Q: What does G0W0@HSE06 give for KNaO (space group P4/nmm) (start: HSE06)?
A: The minimum direct G0W0 band gap (HSE06 starting point) is 5.38 eV and the smallest vertical gap relative to the band gap Eg, both from HSE06-based G₀W₀ is 0.13 eV.

Task: estimate the G0W0@HSE06 result for K2TlVS4 (space group I-42m) (start: HSE06).
Answer: minimum direct G0W0 band gap (HSE06 starting point) 3.22 eV and smallest vertical gap relative to the band gap Eg, both from HSE06-based G₀W₀ 0.08 eV

Task: estimate the G0W0@HSE06 result for Ag2BaGeS4 (space group I-42m) (start: HSE06).
Answer: minimum direct G0W0 band gap (HSE06 starting point) 2.67 eV and smallest vertical gap relative to the band gap Eg, both from HSE06-based G₀W₀ 0.66 eV

Q: What does G0W0@HSE06 give for PdBa4H2F6 (space group I4/mmm)?
A: The minimum direct G0W0 band gap (HSE06 starting point) is 3.09 eV and the smallest vertical gap relative to the band gap Eg, both from HSE06-based G₀W₀ is 0.47 eV.

Q: What does G0W0@HSE06 give for MnRbO4 (space group I4_1/a) (start: HSE06)?
A: The minimum direct G0W0 band gap (HSE06 starting point) is 5.20 eV and the smallest vertical gap relative to the band gap Eg, both from HSE06-based G₀W₀ is 0.00 eV.

Task: estimate the G0W0@HSE06 result for BaPtC4N4 (space group P4/mmm).
Answer: minimum direct G0W0 band gap (HSE06 starting point) 5.24 eV and smallest vertical gap relative to the band gap Eg, both from HSE06-based G₀W₀ 0.01 eV

Task: estimate the G0W0@HSE06 result for cubic K2SiH6 (space group Fm-3m) (start: HSE06).
Answer: minimum direct G0W0 band gap (HSE06 starting point) 5.50 eV and smallest vertical gap relative to the band gap Eg, both from HSE06-based G₀W₀ 0.45 eV

Task: estimate the G0W0@HSE06 result for CrLaO4Cl (space group C2/m).
Answer: minimum direct G0W0 band gap (HSE06 starting point) 4.76 eV and smallest vertical gap relative to the band gap Eg, both from HSE06-based G₀W₀ 0.37 eV

Task: estimate the G0W0@HSE06 result for PbCs2O3 (space group Cmcm).
Answer: minimum direct G0W0 band gap (HSE06 starting point) 3.87 eV and smallest vertical gap relative to the band gap Eg, both from HSE06-based G₀W₀ 0.03 eV

Task: estimate the G0W0@HSE06 result for Sr2NF (space group R-3m) (start: HSE06).
Answer: minimum direct G0W0 band gap (HSE06 starting point) 3.44 eV and smallest vertical gap relative to the band gap Eg, both from HSE06-based G₀W₀ 0.08 eV

Q: What does G0W0@HSE06 give for KH2I2 (space group P-4m2) (start: HSE06)?
A: The minimum direct G0W0 band gap (HSE06 starting point) is 3.25 eV and the smallest vertical gap relative to the band gap Eg, both from HSE06-based G₀W₀ is 0.29 eV.

In the lab, Li2ZnGeSe4 (Pc) shows a band gap of 2.5 eV (powder, diffuse reflectance).
Q: What does G0W0@HSE06 give for Li2ZnGeSe4 (space group I-4) (start: HSE06)?
A: The minimum direct G0W0 band gap (HSE06 starting point) is 3.71 eV and the smallest vertical gap relative to the band gap Eg, both from HSE06-based G₀W₀ is 0.04 eV.